First-principles data

SnSiC in Cm (on the lattice of GeSiC) was studied in MACE-MPA-0 (machine-learned potential) (remark: doubtful: it relaxed to a cell whose proportions differ from the given one's by over 8%; without LO-TO splitting), where its top optical phonon equals 1153 cm⁻¹. Within r2SCAN+D3(BJ), As1 Cl1 Se1 in P3m1, #156 (biaxially strained by -1.5% in the (0001) plane) (remark: without LO-TO splitting) is found to have a top optical phonon of 290 cm⁻¹. Within LDA, fluorite-type NiSi2 (applied [110]–[001] shear of +2.25%) (remark: without LO-TO splitting) is found to have a top optical phonon of 344 cm⁻¹. Within r2SCAN, the Ni-Au-Al compound Ni2AuAl in P4/mmm, #123 (using the Ni2AuGa cell parameters) (remark: without LO-TO splitting) is found to have a top optical phonon of 269 cm⁻¹. Within PBEsol, Ag1 P1 S1 in Pnma, #62 (biaxially strained by -2.4% in the (001) plane) (remark: without LO-TO splitting) is found to have a top optical phonon of 506 cm⁻¹. Sb2Te5 in Fdd2 (on the lattice of As2Te5) was studied in r2SCAN (remark: doubtful: it relaxed to a cell whose proportions differ from the given one's by over 8%; without LO-TO splitting), where its top optical phonon equals 189 cm⁻¹. cubic CdSe in F-43m, #216 (uniaxially strained by -3% along [110]) was studied in PBEsol (remark: without LO-TO splitting), where its top optical phonon equals 173 cm⁻¹. Measurements on unstrained CdSe (zincblende, F-43m) find a zone-centre TO phonon of 169 cm⁻¹ (300 K). Hg1 S1 Te3 Zn3 in P3m1, #156 was studied in PBEsol (remark: without LO-TO splitting), where its top optical phonon equals 303 cm⁻¹. half-Heusler ScPtSn was studied in PET-OMAD-S (machine-learned potential) (remark: without LO-TO splitting), where its top optical phonon equals 207 cm⁻¹. the zinc oxide ZnO in P6_3mc, #186 (biaxially strained by +1% in the (11-20) plane) was studied in Tersoff (force field) (remark: without LO-TO splitting), where its top optical phonon equals 667 cm⁻¹. TiWP2 in P-3m1 was studied in PBEsol (remark: without LO-TO splitting), where its top optical phonon equals 428 cm⁻¹. Within PBEsol, Pd3Bi in Pmmn (remark: without LO-TO splitting) is found to have a top optical phonon of 175 cm⁻¹. chalcostibite CuSbS2 in Pnma, #62 (biaxially strained by -2.4% in the (001) plane) was studied in r2SCAN (remark: without LO-TO splitting), where its top optical phonon equals 353 cm⁻¹. When CuSbS2 (chalcostibite, Pnma) is measured, the highest zone-centre phonon is 335 cm⁻¹ (film, Raman). Cd2HgZnSe3S in Pmm2 (-1.2% biaxial strain in the (001) plane) was studied in HSE06 (remark: without LO-TO splitting), where its top optical phonon equals 267 cm⁻¹. Within PBEsol, O2 Si1 in Pbca, #61 (remark: without LO-TO splitting) is found to have a top optical phonon of 965 cm⁻¹. In the lab, O2 Si1 (rutile (stishovite), P42/mnm) shows a highest zone-centre phonon of 967 cm⁻¹ (Raman scattering). Within r2SCAN, the Hf-Zr-Pb compound Hf2ZrPb3 in Cmmm, #65 (remark: without LO-TO splitting) is found to have a top optical phonon of 197 cm⁻¹. Ge2 Pb2 S1 Te3 in R3m, #160 (+3.6% (0001) biaxial strain, out-of-plane dimension fixed) was studied in PBEsol (remark: without LO-TO splitting), where its top optical phonon equals 181 cm⁻¹. Within PET-OMAD-S (machine-learned potential), the Y-Ir-In compound Y2Ir2In in Immm, #71 (biaxially strained by +1.5% in the (100) plane) (remark: without LO-TO splitting) is found to have a top optical phonon of 190 cm⁻¹. Within HISS, O1 S1 Sb1 in I4/mmm, #139 (uniaxially strained by -2% along [110]) (remark: without LO-TO splitting) is found to have a top optical phonon of 568 cm⁻¹. Within r2SCAN, the calcium copper oxide Ca2CuO3 in Immm, #71 (remark: without LO-TO splitting) is found to have a top optical phonon of 664 cm⁻¹. In experiments on it, the highest zone-centre phonon is 670 cm⁻¹ (powder, FTIR transmission). Within PET-OMAD-S (machine-learned potential), the Pt-Cu compound PtCu3 in Pm-3m, #221 (uniaxially strained by +2% along [110]) (remark: without LO-TO splitting) is found to have a top optical phonon of 234 cm⁻¹. the sodium silver gallium chloride NaAg2GaCl6 in R3, #146 was studied in HSE06 (remark: without LO-TO splitting), where its top optical phonon equals 285 cm⁻¹. Within PBEsol, the Ti-Ta-Al compound Ti2TaAl5 in Pmmm, #47 (remark: without LO-TO splitting) is found to have a top optical phonon of 359 cm⁻¹. Within r2SCAN, stannite Cu2HgGeTe4 in I-42m, #121 (remark: doubtful: differences from other cells or methods may come from unequal k-meshes, smearings or other settings; without LO-TO splitting) is found to have a top optical phonon of 221 cm⁻¹. Within PBEsol, the calcium copper phosphide CaCu4P2 in R-3m, #166 (remark: without LO-TO splitting) is found to have a top optical phonon of 290 cm⁻¹. Al2 In2 P1 Sb3 in P3m1, #156 (using the In2Ga2PSb3 cell parameters) was studied in PET-MAD-S 1.6 (machine-learned potential) (remark: without LO-TO splitting), where its top optical phonon equals 407 cm⁻¹. the calcium cadmium phosphide Ca2CdP2 in P3m1, #156 was studied in r2SCAN (remark: without LO-TO splitting), where its top optical phonon equals 316 cm⁻¹. Within LDA+SOC, the strontium platinum hydride Sr2PtH4 in I4/mmm, #139 (+2% (001) biaxial strain, out-of-plane dimension fixed) (remark: without LO-TO splitting) is found to have a top optical phonon of 2006 cm⁻¹. Se1 Te2 in P6_3mc, #186 was studied in rVV10 (remark: without LO-TO splitting), where its top optical phonon equals 179 cm⁻¹. Within PET-MAD-S 1.6 (machine-learned potential), ZnCd4SSe4 in Imm2 (remark: without LO-TO splitting) is found to have a top optical phonon of 271 cm⁻¹. Within rVV10, As8 Ge1 Se8 Sn7 in P2, #3 (remark: without LO-TO splitting) is found to have a top optical phonon of 259 cm⁻¹. Cd1 Cu2 O8 V2 Zn1 in C2/m, #12 (biaxially strained by +4.5% in the (001) plane) was studied in r2SCAN+D3(BJ)-ATM (remark: without LO-TO splitting), where its top optical phonon equals 821 cm⁻¹.